compound  space group  case  theory  remark  result  measured
Pb3SSe2  C2/m, No. 12  atomic ordering with Immm symmetry  MS0  doubtful: it includes the strain energy of another functional's geometry  energy per atom referenced to the C2/c atomic arrangement 0.163 meV per atom  -
MoRu2Ni  P4/mmm, No. 123  uniaxial strain ∥ [100]: -0.8%  AM05  -  volume 12.9 A^3/atom  -
Cu2InGaTe4  Fmm2  -  r2SCAN meta-GGA  -  computed band gap 0.27 eV  Cu2InGaTe4 (alloy, I-42d): band gap 1.27 eV (film, optical absorption)
CuGa2Te4  P-42m  -  MS2  -  computed band gap 0.00 eV  -
Ti2Fe2Ir2SnAl  P-4m2, No. 115  uniaxial strain ∥ [110]: -2%  r2SCAN meta-GGA  -  computed band gap 0.00 eV  -
RbIrSbO6  P312, No. 149  sheared by +5.4% between the [11-20] and [0001] axes  N12  -  DOS within ~0.2 eV of E_F 0.435 states/eV per atom; spin polarisation near the Fermi level 48.45 %; maximum spin magnetic moment on a single atom 1.252 μB; strain-induced change in total energy 1.639 meV per atom; shear stress σ_s 0.540 GPa  -
FePt2Pd6  C2/m  -  HSE06 hybrid DFT  -  DOS within ~0.2 eV of E_F 0.484 states/eV per atom; spin polarisation near the Fermi level -50.23 %; maximum spin magnetic moment on a single atom 3.826 μB  -
Ti5Al2C3  R-3m, No. 166  (11-20) biaxial strain, ε = -1%  optB88-vdW  -  computed band gap 0.00 eV  -
NbV4Co  F-43m  -  DFT-LDA  -  net spin moment 0.11 μB/atom  -
Pb2SiGe2  Cm, No. 8  uniaxial strain ∥ [100]: -2%  r2SCAN meta-GGA  -  strain-induced change in total energy 3.076 meV per atom; uniaxial stress (tension positive) -1.570 GPa  -
MgNi2TaO6  R3  -  r2SCAN-L  -  net spin moment 0.30 μB/atom  -
CrTiCl5  Immm, No. 71  -  r2SCAN meta-GGA  doubtful  maximum spin magnetic moment on a single atom 3.651 μB  -
Ba3Mg2Cu2Bi4  P-3m1, No. 164  -  r2SCAN meta-GGA  -  elastic stiffness c33 63.78 GPa; elastic stiffness c44 26.96 GPa; Poisson's ratio from the Hill-averaged bulk and shear moduli 0.228; v_L (polycrystal) 3.350 km/s; polycrystalline shear wave velocity 1.990 km/s; elastic-constant Debye temperature T_D 206.1 K  -
ScNi2Ga7  I4/mmm, No. 139  -  PBEsol+DMFT  -  largest long-lived d-shell local moment in the paramagnetic state 0.030 μB; maximum instantaneous local moment of a d shell 0.975 μB; mass enhancement m*/m 1.054  -
Fe3In2B2  Cmmm, No. 65  magnetic moments reversed on every other (100) plane  DFT (PBEsol)  -  net spin moment 0.00 μB/atom  -
SnBi4S7  Cm, No. 8  -  DFT (PBEsol)  -  computed band gap 0.33 eV  -
Zr2NbB6  R-3m, No. 166  -  PBEsol+DMFT  -  largest long-lived d-shell local moment in the paramagnetic state 0.000 μB; maximum instantaneous local moment of a d shell 1.675 μB; mass enhancement m*/m 1.030  -
Cd2HgZnS4  Cm, No. 8  -  SevenNet-0 (machine-learned potential)  -  VRH shear modulus G 17.09 GPa; Hill-averaged Young's modulus 46.34 GPa; maximum phonon frequency at Γ (simulation cell) 282.1 cm^-1; E − E(Pm order, 62% unlike pairs) -2.860 meV per atom; Poisson's ratio from the Hill-averaged bulk and shear moduli 0.356; v_L (polycrystal) 3.846 km/s  -
C8H18N2O4  C2/m  -  AK13  -  computed band gap 5.68 eV  -
Mg2Cd3SeTe4  I4mm, No. 107  -  DFT (PBEsol)  -  volume 25.7 A^3/atom  -
BaSr2ZnTe4  P2/m  -  r2SCAN meta-GGA  -  formation energy per atom -1.45 eV/atom  -
LiHfRhSn  F-43m  -  r2SCAN meta-GGA  -  lowest zone-center optical phonon frequency (negative if imaginary) 153.3 cm^-1  -
TiAl3-type Pd3In  I4/mmm  -  r2SCAN+rVV10  -  R at 589 nm 62.75 %; index of refraction at 589 nm 2.434; extinction coefficient at 589 nm 3.787; index of refraction at 193 nm 1.324; extinction coefficient at 193 nm 1.428  -
Sc6WO12  R-3, No. 148  uniaxial strain ∥ [1-100]: -2%  SCAN0  -  computed band gap 5.74 eV  -
C8H6N2O2S4  P-1, No. 2  pressure: 6 GPa  r2SCAN+D3(BJ)  -  computed band gap 0.74 eV  -
AgTi4  R-3m  on the lattice of AgAl4  HSEsol  -  DOS within ~0.2 eV of E_F 0.774 states/eV per atom  -
C16H8Br2As2O2  P2_1/c, No. 14  -  DFT-LDA  doubtful: it includes the strain energy of another functional's geometry  formation energy per atom -0.03 eV/atom  -
LaRuPbSi  P2_1/m, No. 11  uniaxial strain ∥ [010]: +1%  HSE06 hybrid DFT  -  volume 22.2 A^3/atom  -
CoPdSi2  Pmc2_1, No. 26  at the lattice parameters of PtPdSi2  DFT (PBEsol)  -  computed band gap 0.00 eV  -
Co2FeAl  Fm-3m, No. 225  (110) biaxial strain, ε = +1.6%  r2SCAN meta-GGA  -  net spin moment 1.26 μB/atom  unstrained Co2FeAl (Fm-3m): saturation moment per atom 1.38 μB (at 4.2 or 5 K)
VMoBr6  R-3, No. 148  -  r2SCAN meta-GGA  -  formation energy per atom -1.02 eV/atom  -
AuCN  R3m  -  r2SCAN+D3(BJ)  -  computed direct band gap 3.294 eV  -